Computed values

zircon lutetium vanadate was studied in AM05, where its volume equals 12.8 Å³ per atom. Experimentally, it has a volume of 12.80 Å³/atom (298 K, diffraction).

tetragonal aluminium monoxycarbide (Al2CO) (space group I-42d) was studied in MACE-MPA-0 (machine-learned potential), where its volume equals 11.5 Å³ per atom.

monoclinic Al4Rh2Ru4NbTi (space group C2/m) was studied in HSE06 hybrid DFT, where its volume equals 13.7 Å³ per atom.

Within DFT-LDA, rhombohedral ordered Cs1.5Li1.5As (space group R-3m) is found to have a volume of 30.8 Å³ per atom.

Within PBEsol+D3(BJ), Ca2Al2Se5 (space group P-3m1) is found to have a volume of 24.4 Å³ per atom.

Within HISS, NbVB8 (space group C2/m) (at 6 GPa) is found to have a volume of 8.1 Å³ per atom.

trigonal InVSbF6 (space group P3) was studied in rVV10, where its volume equals 16.6 Å³ per atom.

Within DFT (PBEsol), hexagonal GaLiSi (space group P63/mmc) is found to have a volume of 17.9 Å³ per atom. Measurements on GaLiSi (F-43m) find a volume of 18.83 Å³/atom (diffraction).

Within PET-OMAD-S+D3(BJ) (machine-learned potential), SrLu2O4 (space group Cmcm) is found to have a volume of 13.6 Å³ per atom.

Within WC, rhombohedral Zn3Pb2S2Se3 (space group R3m) is found to have a volume of 26.5 Å³ per atom.

Within PET-OMAD-S+D3(BJ) (machine-learned potential), rhombohedral Zr3SeS5 (space group R3) (-0.5% biaxial strain in the (0001) plane) is found to have a volume of 20.7 Å³ per atom.

Within rVV10, SeS2 (space group P1) (remark: doubtful: it relaxed to a cell whose proportions differ from the given one's by over 8%) is found to have a volume of 27.1 Å³ per atom.

GeSi4 (space group I-4m2) (at 1.5 GPa) was studied in GFN1-xTB (tight binding), where its volume equals 22.0 Å³ per atom.

triclinic PtS2Cl6 (space group P-1) (at 8 GPa) was studied in HSE06+D3(BJ), where its volume equals 19.4 Å³ per atom.

Within r2SCAN meta-GGA, tetragonal PbMgCs2S4 (space group I-42m) is found to have a volume of 30.8 Å³ per atom.

CdI2-type hafnium(IV) selenide (-3.6% biaxial strain in the (0001) plane) was studied in PET-OMat-S+D3(BJ) (machine-learned potential), where its volume equals 23.0 Å³ per atom.

Within DFT-LDA, monoclinic yttrium digermanate (Y2Ge2O7) (space group C2/m) is found to have a volume of 13.4 Å³ per atom. Measurements on Y2Ge2O7 (P41212) find a volume of 13.02 Å³/atom (diffraction).

Within HSE06 hybrid DFT, In2Ga3P2As3 (space group Imm2) (-2% biaxial strain in the (001) plane) is found to have a volume of 23.5 Å³ per atom.

Within HISS, tetragonal CoFeSrSi2 (space group I-4m2) is found to have a volume of 16.7 Å³ per atom.

Within GFN1-xTB (tight binding), GaAl2P3 (space group Imm2) (+1% uniaxial strain along [100]) is found to have a volume of 21.8 Å³ per atom.

CoAgTe4 (space group P2/m) (at 0.5 GPa) was studied in HSE06 hybrid DFT, where its volume equals 25.4 Å³ per atom.

hexagonal CdBaOSe (space group P63mc) (+1.5% biaxial strain in the (0001) plane) was studied in rMS-RPBEl, where its volume equals 26.8 Å³ per atom.

Within HSE06 hybrid DFT, elpasolite cesium sodium yttrium fluoride (space group Fm-3m) is found to have a volume of 18.9 Å³ per atom.

Within MACE-MPA-0 (machine-learned potential), AgSc4Zr (space group P4/mmm) is found to have a volume of 23.2 Å³ per atom.